rev-vdW-DF2 predicts that Y₂TiInN (#123) has a density of states within about 0.2 eV of the Fermi level of 0.651 states/eV per atom, a spin polarisation near the Fermi level of 16.08 % and a largest spin moment on one atom of 0.769 μB.
HSE03 gives TaZr₃C₄ (#221) a density of states within about 0.2 eV of the Fermi level of 0.162 states/eV per atom.
WC predicts that L12 PtPd3 (Pm-3m) has a density of states within about 0.2 eV of the Fermi level of 1.958 states/eV per atom and a mean Fermi velocity of 2.769 10⁵ m/s.
HISS predicts that Ti3AuN (Pm-3m) (+3% biaxial strain in the (001) plane, other dimensions held) (remark: doubtful: the cells may be in different spin or electronic states, so their differences needn't come from the stated change) has a density of states within about 0.2 eV of the Fermi level of 0.247 states/eV per atom, a spin polarisation near the Fermi level of 9.99 %, a largest spin moment on one atom of 0.734 μB and an energy relative to the unstrained cell of -12.40 meV/atom.
DFT-r2SCAN predicts that PtAl4Si (P4/mmm) has a density of states within about 0.2 eV of the Fermi level of 0.240 states/eV per atom.
DFT-HSE06 predicts that TiAl₂ (#180) (in the TiSi₂ lattice) has a density of states within about 0.2 eV of the Fermi level of 0.782 states/eV per atom.
vdW-DF-cx gives W₂CoPt (#25) a density of states within about 0.2 eV of the Fermi level of 0.586 states/eV per atom, a mean Fermi velocity of 4.477 10⁵ m/s, a Drude plasma energy (mean over directions) of 5.056 eV and a resistivity times mean free path, ρλ (mean over directions) of 9.899 10⁻¹⁶ Ω m².
WC predicts that SrLaAl2Si2 (P-3m1) has a density of states within about 0.2 eV of the Fermi level of 0.416 states/eV per atom.
SG4 gives Nb ((001) biaxial strain, ε = +1%) a density of states within about 0.2 eV of the Fermi level of 1.518 states/eV per atom, a mean Fermi velocity of 5.583 10⁵ m/s, a Drude plasma energy (mean over directions) of 9.297 eV, a Drude plasma energy (in the basal plane) of 9.231 eV, a Drude plasma energy (along c) of 9.428 eV and a resistivity times mean free path, ρλ (mean over directions) of 3.870 10⁻¹⁶ Ω m². In the lab, unstrained Nb (Im-3m) shows a plasma energy of 7.21 eV (from infrared Drude fit, optical), a plasma energy of 7.91 eV (from infrared Drude fit, optical) and a product of resistivity and mean free path of 3.72 10⁻¹⁶ Ω m² (the material constant of Mayadas et al.).
HSE06+D3(BJ) gives V₂Te (#129) a density of states within about 0.2 eV of the Fermi level of 0.610 states/eV per atom.
DFT (LDA) gives MoTaC₂ (#194) a density of states within about 0.2 eV of the Fermi level of 0.448 states/eV per atom.
DFT-PBEsol gives Sb3Al2P3As2 (Imm2) a density of states within about 0.2 eV of the Fermi level of 0.304 states/eV per atom.
DFT (LDA) predicts that Ti₃Zn (#194) has a density of states within about 0.2 eV of the Fermi level of 1.468 states/eV per atom.
MS-B86bl gives SrLaCuGa (F-43m) a density of states within about 0.2 eV of the Fermi level of 0.699 states/eV per atom and a mean Fermi velocity of 4.408 10⁵ m/s.
r²SCAN+SOC predicts that HgInPTe (#160) has a density of states within about 0.2 eV of the Fermi level of 0.018 states/eV per atom.
DFT-PBEsol gives PtIn₂ (#225) (uniaxial [110] strain of +1.5%) a density of states within about 0.2 eV of the Fermi level of 0.379 states/eV per atom, a mean Fermi velocity of 11.32 10⁵ m/s, an energy relative to the unstrained cell of 1.510 meV/atom and a uniaxial stress, positive in tension of 1.424 GPa.
DFT-r2SCAN predicts that Ti₅Pd (#65) has a density of states within about 0.2 eV of the Fermi level of 1.236 states/eV per atom.
DFT-HSE06 predicts that Ga₃AlN₃P (#156) has a density of states within about 0.2 eV of the Fermi level of 0.038 states/eV per atom, a shear modulus (Hill average) of 80.34 GPa, a Young's modulus (Hill average) of 204.7 GPa, an elastic constant C11 of 255.4 GPa, an elastic constant C12 of 99.48 GPa and an elastic constant C13 of 81.38 GPa.
N12 gives La₂IrCuC (#123) a density of states within about 0.2 eV of the Fermi level of 0.505 states/eV per atom.
DFT-r2SCAN predicts that Ir₂PdGa₃ (#123) has a density of states within about 0.2 eV of the Fermi level of 0.221 states/eV per atom.
AM05 predicts that La6As3P (Cm) (+1.5% uniaxial strain along [100], other dimensions held) has a density of states within about 0.2 eV of the Fermi level of 0.881 states/eV per atom.
LAK gives Ti2ZnSn (I4/mmm) a density of states within about 0.2 eV of the Fermi level of 0.685 states/eV per atom and a mean Fermi velocity of 3.745 10⁵ m/s.
TPSS gives Nb₃Pd₂ (#139) ((001) plane strained biaxially by +3%, remaining dimensions unchanged) a density of states within about 0.2 eV of the Fermi level of 0.872 states/eV per atom.
DFT-r2SCAN predicts that MgRh5 (P-62m) (+2% biaxial strain in the (0001) plane) has a density of states within about 0.2 eV of the Fermi level of 1.168 states/eV per atom, an energy relative to the unstrained cell of 12.81 meV/atom and a mean in-plane stress, positive in tension of 6.986 GPa.
HISS predicts that Cu₂PbTe₃ (#44) has a density of states within about 0.2 eV of the Fermi level of 0.058 states/eV per atom.
HSE06+D3(BJ) gives Lu₅N₄ (#166) a density of states within about 0.2 eV of the Fermi level of 0.288 states/eV per atom.
DFT-PBEsol gives Sc₄Zn₃Ga (#166) a density of states within about 0.2 eV of the Fermi level of 0.838 states/eV per atom, a shear modulus (Hill average) of 50.23 GPa, a Young's modulus (Hill average) of 125.9 GPa, an elastic constant C11 of 171.8 GPa, an elastic constant C12 of 50.39 GPa and an elastic constant C13 of 33.22 GPa.
SCAN predicts that Hg₄LaCd (#123) (in the Mg₄LaCd lattice) has a density of states within about 0.2 eV of the Fermi level of 0.449 states/eV per atom.
BEEF-vdW predicts that BaSnZnSb₂ (#36) (pressure: 3 GPa) has a density of states within about 0.2 eV of the Fermi level of 0.205 states/eV per atom.
revTPSS predicts that Ta₄NiCo (#97) (uniaxial [001] strain of +1%) has a density of states within about 0.2 eV of the Fermi level of 0.950 states/eV per atom.
r²SCAN+SOC predicts that MoTe₂ (#58) has a density of states within about 0.2 eV of the Fermi level of 0.287 states/eV per atom.
DFT-r2SCAN gives Ru₂W₃C₂N₃ (#187) a density of states within about 0.2 eV of the Fermi level of 0.492 states/eV per atom, a spin polarisation near the Fermi level of 29.13 % and a largest spin moment on one atom of 0.816 μB.